revPBE gives rock-salt SrS a CBM effective mass of 0.44 mₑ.

DFT (PBE) predicts that MgHgSeTe (space group R3m) (remark: doubtful: the gap is so narrow that the bands may be inverted) has a CBM effective mass of 0.03 mₑ.

DFT (LDA) gives SnSiO4 (space group I-4) a CBM effective mass of 0.59 mₑ.

DFT (PBE) gives CaCdC$_2$O$_6$ (space group R$\bar{3}$) a CBM effective mass of 0.86 mₑ.

TASK gives the titanium nickel silicide TiNiSi (space group F$\bar{4}$3m) (ε_[001] = +2.4%, uniaxial) (remark: doubtful) a CBM effective mass of 0.97 mₑ.

DFT (LDA) predicts that rock-salt BaSe (pressure: 1.5 GPa) has a CBM effective mass of 0.37 mₑ.

DFT (PBEsol) predicts that RbAg3Br4 (space group Pm-3m) has a CBM effective mass of 0.20 mₑ.

When unstrained ZnTe (F-43m) is measured, the electron mass is 0.13 m_e. DFT (PBEsol) predicts that the zinc telluride ZnTe (ε$_{biax}$ = -3.6% in the (001) plane, all other strains zero) has a CBM effective mass of 0.10 mₑ.

DFT (PBEsol) predicts that the copper aluminum indium telluride Cu$_2$AlInTe$_4$ (space group I$\bar{4}$) has a CBM effective mass of 0.06 mₑ.

DFT (LDA) gives the cadmium aluminum gallium sulfide CdAlGaS$_4$ (space group I$\bar{4}$) a CBM effective mass of 0.23 mₑ.

DFT (r2SCAN) gives the sodium niobium sulfide NaNbS$_2$ (space group P6$_3$/mmc) (uniaxially strained by -1.5% along [0001], zero transverse strain) a CBM effective mass of 0.57 mₑ.

DFT (PBEsol) predicts that LiPN$_2$ (space group I$\bar{4}$2d) (pressure: 20 GPa) has a CBM effective mass of 0.41 mₑ.

Experimentally, unstrained SiC (zincblende, F-43m) has an electron mass of 0.31 m_e. DFT (PBE) gives zinc-blende SiC (ε_[110] = +1.2%, uniaxial) (remark: doubtful: the result may have an error that comes from the set-up or the analysis) a CBM effective mass of 0.30 mₑ.

DFT (PBE) gives the indium aluminum nitride In$_2$AlN$_3$ (space group P$\bar{3}$m1) a CBM effective mass of 0.12 mₑ.

DFT (LDA) gives zinc-blende BAs (under biaxial strain of +2.4% in the (001) plane) a CBM effective mass of 0.31 mₑ.

As measured, unstrained ZnO (hexagonal (C6v), P63mc) has an electron mass of 0.28 m_e (single crystal). DFT (LDA) predicts that the zinc oxide ZnO (under biaxial strain of -1.5% in the (0001) plane) has a CBM effective mass of 0.15 mₑ.